First-principles data

AuZn2Ga in P4/mmm
functional: SCAN
volume per atom: 16 Å³ per atom

Pd2Se3 in Cmcm
functional: HSE06 hybrid DFT
optical absorption threshold at 10 per micron: 1.707 eV
reflectance R at λ = 589 nm: 41.11 %
RI at 589 nm: 4.210
absorption index k at 589 nm: 1.205
RI at 193 nm: 1.690
absorption index k at 193 nm: 1.630

Sc₄VP₅ in Immm, orthorhombic
functional: r2SCAN meta-GGA
net magnetization: 0.2 Bohr magnetons per atom

L12 TiCo₃ in Pm3̄m, cubic
functional: DFT (PBEsol)
cell length a: 3.553 Å
ρ_calc: 8.315 g/cm³
nearest-neighbor distance averaged over all atoms: 2.513 Å
minimum distance from Ti to its nearest neighbors: 2.513 Å
maximum first-shell bond length around titanium: 2.513 Å
measured: a = 3.612 Å (295 K)